According to r²SCAN+rVV10, SrRaSb (I4/mmm) has an atomic volume of 42.2 Å³/atom.
According to GGA-PBE, Al<sub>6</sub>CrHf (Cmmm) has an atomic volume of 15.9 Å³/atom.
According to r²SCAN, MgIr4Al3 (Im-3m) has an atomic volume of 13.6 Å³/atom.
According to r²SCAN, CdSiSe3 (I-42d) has an atomic volume of 27.2 Å³/atom.
Measurements on TeO2 (P212121) find a volume of 15.23 Å³/atom (diffraction). At the r²SCAN level, γ-TeO<sub>2</sub> shows an atomic volume of 15.9 Å³/atom.
At the r²SCAN+rVV10 level, Sn<sub>2</sub>LiRbTe<sub>3</sub> (R3m) shows an atomic volume of 32.8 Å³/atom.
According to r²SCAN, ThZrF8 (P-42m) has an atomic volume of 12.7 Å³/atom.
At the r²SCAN level, Bi<sub>3</sub>Zr<sub>5</sub>Se (P6<sub>3</sub>/mcm) shows an atomic volume of 22.7 Å³/atom.
According to r²SCAN+rVV10, PdBr<sub>2</sub>F (Immm) has an atomic volume of 21.6 Å³/atom.
Experimentally, LiBeSb (P63mc) has a volume of 16.78 Å³/atom (diffraction). At the GGA-PBEsol level, LiBeSb (F-43m) shows an atomic volume of 16.5 Å³/atom.
At the r²SCAN level, ordered Mg<sub>0.5</sub>Zn<sub>0.5</sub>Pt (I4/mmm) shows an atomic volume of 14.7 Å³/atom.
According to r²SCAN+rVV10, IrBaAs (P2<sub>1</sub>3) has an atomic volume of 24.7 Å³/atom.
According to GGA-PBE, NaMg2As2H (P3m1) has an atomic volume of 21.2 Å³/atom.
At the r²SCAN level, NiNdAs (P6<sub>3</sub>/mmc) shows an atomic volume of 19.5 Å³/atom.
According to r²SCAN+rVV10, Cd<sub>2</sub>RuH<sub>6</sub> (R-3) has an atomic volume of 9.1 Å³/atom.
According to r²SCAN, Ni<sub>3</sub>Si<sub>7</sub>P<sub>10</sub> (P1) (nonmagnetic calculation) has an atomic volume of 17.2 Å³/atom.